Calculated properties

manganese metasilicate clinopyroxene by B3LYP → volume per atom 12.2 Å³/atom [experimental value: volume 11.39 Å³/atom (diffraction)]
rock-salt MnO (space group Fm-3m) by RPBE → highest Γ-point phonon frequency including LO-TO splitting 427 cm^-1, zone-center LO phonon frequency 427 cm^-1 [experimental value: zone-centre LO phonon 552 cm⁻¹ (rocksalt, 298 K, IR reflectance)]
K<sub>2</sub>ReH<sub>9</sub> (potassium nonahydridorhenate) (space group P-62m, #189), at the r2SCAN geometry by B3LYP → theoretical smallest direct gap 6.93 eV
BaSnS2 (space group P21/c), on the r2SCAN+rVV10 structure by HSE06 with spin-orbit coupling → theoretical smallest direct gap 2.53 eV [experimental value: band gap 2.4 eV (monoclinic)]
Ba<sub>3</sub>Ho<sub>2</sub>P<sub>4</sub>S<sub>16</sub> (space group Pbcn, #60) by revPBE → volume per atom 27.2 Å³/atom [experimental value: volume 24.58 Å³/atom (293 K, diffraction)]
O'3-NaNiO2 (space group C2/m) by BLYP → spin magnetic moment of Ni 0.70 μ_B [experimental value: ordered moment 1 μB (monoclinic Jahn-Teller distorted layered structure, powder, for Ni, neutron diffraction)]
PdTe<sub>2</sub> (palladium ditelluride) (space group P-3m1, #164) by HSE06 hybrid DFT → cell length a 4.065 Å, c lattice constant 5.114 Å [experimental value: a = 4.037, c = 5.132 Å (merenskyite)]
hexagonal zinc sulfide, at the r2SCAN geometry by HSE06 hybrid DFT → theoretical energy gap 3.44 eV [experimental value: band gap 3.91 eV (2H, 2 K, gap at Gamma)]
L12 TiRh<sub>3</sub> by vdW-DF3-opt2 → formation energy -0.64 eV atom⁻¹
K2NiF4-type strontium orthotitanate by r2SCAN meta-GGA → theoretical smallest direct gap 2.58 eV
L10 NbIr by DFT-LDA → volume per atom 15.3 Å³/atom [experimental value: volume 15.65 Å³/atom (diffraction)]
RbAg<sub>2</sub>SbS<sub>4</sub> (space group P3<sub>2</sub>21, #154) by r2SCAN meta-GGA → cell length a 6.668 Å, c lattice constant 16.762 Å [experimental value: a = 6.63, c = 16.7 Å (crystal structure determination)]
manganese aluminate spinel by RPBE → G (polycrystalline average) 73.7 GPa, effective isotropic Young modulus Y 193 GPa, Poisson's ratio (polycrystalline average) 0.309, C<sub>11</sub> 237 GPa, C<sub>12</sub> 134 GPa, C<sub>13</sub> 134 GPa [experimental value: shear modulus 88.7 GPa (single crystal, Brillouin scattering), C11 271.3 GPa (single crystal, Brillouin scattering), C12 164.8 GPa (single crystal, Brillouin scattering)]
B1 dysprosium arsenide by B3LYP → cell length a 5.878 Å [experimental value: a = 5.789 Å (NaCl structure)]
α-copper(I) thiocyanate by HSE06 hybrid DFT → volume per atom 17.0 Å³/atom [experimental value: volume 16.53 Å³/atom (diffraction)]
alpha-phosphorus sesquisulfide by revPBE+D3 → volume per atom 21.3 Å³/atom [experimental value: volume 24.29 Å³/atom (diffraction)]
zinc-blende ZnSe by DFT (PBE) → high-frequency dielectric constant 7.37 [experimental value: electronic permittivity 5.9]
orthorhombic gadolinium manganite by HSE06 hybrid DFT → spin magnetic moment of Gd 6.87 μ_B, spin magnetic moment of Mn 3.29 μ_B
fluorite cadmium fluoride by B3LYP → formation energy -2.41 eV atom⁻¹ [experimental value: formation enthalpy -700 kJ/mol (298 K, thermochemical tables)]
cubic Laves phase lanthanum dialuminide (space group Fd-3m, #227) by MS2 → volume per atom 22.0 Å³/atom
CaC2-type potassium superoxide by LAK → volume per atom 16.3 Å³/atom [experimental value: volume 18.16 Å³/atom (diffraction)]
Na<sub>3</sub>Sn<sub>2</sub>ClF<sub>6</sub> (space group R-3c, #167) by DFT (PBE) → cell length a 5.853 Å, c lattice constant 44.887 Å [experimental value: a = 5.741, c = 43.503 Å (296 K, X-ray diffraction)]
Fe<sub>2</sub>MnSi (space group Fm-3m, #225) by LAK → spin magnetic moment of Fe 3.03 μ_B, spin magnetic moment of Mn 3.47 μ_B [experimental value: ordered moment 2.3 μB (L2_1 full Heusler, for Mn, neutron diffraction)]
Ba2CoWO6 (space group Fm-3m) by r2SCANh → theoretical energy gap 2.21 eV [experimental value: band gap 2.46 eV (powder, diffuse reflectance)]
Ti<sub>5</sub>Ge<sub>3</sub> (space group P6<sub>3</sub>/mcm, #193) by DFT (PBEsol) → magnetic moment per atom 0.00 Bohr magnetons per atom
Fe<sub>2</sub>(SeO<sub>3</sub>)<sub>3</sub> (ferric selenite) (space group P6<sub>3</sub>/m, #176) by DFT (PBEsol) (remark: in its own antiferromagnetic order) → magnetic moment per atom 0.00 Bohr magnetons per atom
BaMn<sub>2</sub>Sb<sub>2</sub> (space group I4/mmm, #139) by DFT-LDA → formation energy -0.23 eV atom⁻¹
YAl2 (space group Fd-3m) by BLYP → bulk modulus K 71 GPa [experimental value: bulk modulus 80 GPa]
wolframite-type magnesium tungstate, at the r2SCAN geometry by HSE06 with spin-orbit coupling → theoretical smallest direct gap 4.93 eV [experimental value: band gap 4.06 eV (wolframite, direct, optical absorption)]
β-lead dioxide (space group P4<sub>2</sub>/mnm, #136) by r2SCAN0 → theoretical energy gap 1.19 eV [experimental value: optical gap 1.7 eV (β)]
normal spinel magnesium aluminate, at the r2SCAN geometry by HSE06 hybrid DFT → theoretical smallest direct gap 7.19 eV
aragonite CaCO3 (space group Pnma) by HSEsol → formation energy -2.41 eV atom⁻¹ [experimental value: formation enthalpy -1207 kJ/mol (orthorhombic)]